First-principles data

formula	symmetry	system	functional	cell volume per atom [Å³ per atom]	measured
Pb5Se2Te3	R-3m	-	DFT-PBEsol	31.3	-
Al4B7GaN12	P3m1	-	DFT-PBEsol	7.8	-
Cd2HgMg2Te6Zn	C2	(100) plane strained biaxially by +1%	CHGNet 0.3.0 (machine-learned potential)	34.6	-
HfPV	Pnma	-	DFT-PBE	15.0	-
MgO3Zn2	P-3m1	at 12 gigapascals	rigid-ion Morse (force field)	8.7	-
NOZr2	R-3m	-	DFT-PBEsol	11.8	-
wilkmanite (Ni3Se4)	-	(010) plane strained biaxially by +3%	SevenNet-0 (machine-learned potential)	17.2	unstrained Ni3Se4 (C2/m): volume = 16.79 Å³/atom (diffraction)
AlGaO3	Cm	uniaxial strain ∥ [010]: -1%	DFT-PBE	10.3	-
Cl6LaY	P-6	(0001) plane strained biaxially by +3%	DFT-PBEsol	25.0	-
AgAlCuNi	P4mm	-	DFT-PBEsol	13.0	-
HfO8Zr3	P-4m2	(001) plane strained biaxially by -2.4%	rSCAN	10.8	-
Ba2BiO6Ta	P4/mmm	-	DFT-PBE	16.3	-